Computed values

| formula | symmetry | case | expt. | theory | remark | result |
|---|---|---|---|---|---|---|
| Nb2N | P-3m1 | Ti at the Nb position, substituted fraction x = 1/18 | - | GGA-PBE | - | mean density of states in a window of roughly ±0.4 eV centred on EF 0.456 states/eV per atom |
| AuCuSn2 | P3m1 | In at the Sn position (site 1 of 6), 5.56% In doping | - | r²SCAN | - | mean density of states in a window of roughly ±0.4 eV centred on EF 0.307 states/eV per atom |
| Au | - | neutral O interstitial, 27 atoms per supercell, pure elements as reference | - | MACE-MPA-0 (machine-learned potential) | - | formation enthalpy 1.54 eV |
| Ba5Si3 | P4/ncc | neutral Si vacancy (next to 1 Si), 32-atom cell, Si-rich | - | PET-OMat-S (machine-learned potential) | - | formation enthalpy 1.34 eV |
| V3Co | Pm-3n | Ga substituting for Co, 25% Ga | - | r²SCAN | - | mean density of states in a window of roughly ±0.4 eV centred on EF 1.027 states/eV per atom |
| InGa3As4 | Cm | (010) surface, 10.4 Å film | - | revTPSS | doubtful: it includes the strain energy of another functional's geometry | surface energy per unit area 0.45 J m⁻² |
| ferroelectric orthorhombic ZrO2 | - | neutral vacancy on the O sublattice (3-fold site), Zr-rich environment, 24 atoms per supercell | - | LDA | doubtful: it includes the strain energy of another functional's geometry | formation enthalpy 1.01 eV |
| zinc-blende ZnSe | F-43m | (110) surface, 12.0 Å film | ionisation energy 6.82 eV ((110) face) | PBEsol+D3(BJ) | - | valence band maximum below the vacuum level 5.85 eV |
| In5AlSb6 | Pmm2 | neutral vacancy on the In sublattice (site 2 of 3), 24 atoms per supercell, pure elements as reference | - | MACE-MPA-0 (machine-learned potential) | - | formation enthalpy 1.40 eV |
| SnGeSi4 | P21 | neutral Sn vacancy, 24-atom cell | - | r²SCAN | - | computed occupied-unoccupied gap 0.000 eV |
| CsI3 | Pnma | (001) surface, 15.7 Å film | - | MS2 | - | electron affinity 4.04 eV |
| BaSrF2I2 (010) | P21/m | 4.6 Å thin film | - | GGA-PBEsol | - | ⟨dNN⟩ 2.628 Å; extent of the slab's atomic coordinates along the surface normal 2.836 Å; minimum nearest-neighbour distance 2.252 Å |
| SrCaTi2O6 | I-42m | Bi substituting for Ca, 1 in 4 | - | HSEsol | doubtful | total magnetic moment per cell 0.995 μB |
| TiWO5 (100) | Pmn21 | 3.8 Å thin film | - | GGA-PBE | - | valence band maximum below the vacuum level 6.95 eV |
| Al2B3As5 | R3m | (11-20) surface, 7.2 Å film | - | PET-OMAD-S (machine-learned potential) | - | surface energy per unit area 0.73 J m⁻² |
| WMo2Si6 (001) | C222 | 6.6 Å thin film | - | r²SCAN | doubtful: it includes the strain energy of another functional's geometry | surface energy per unit area 2.09 J m⁻² |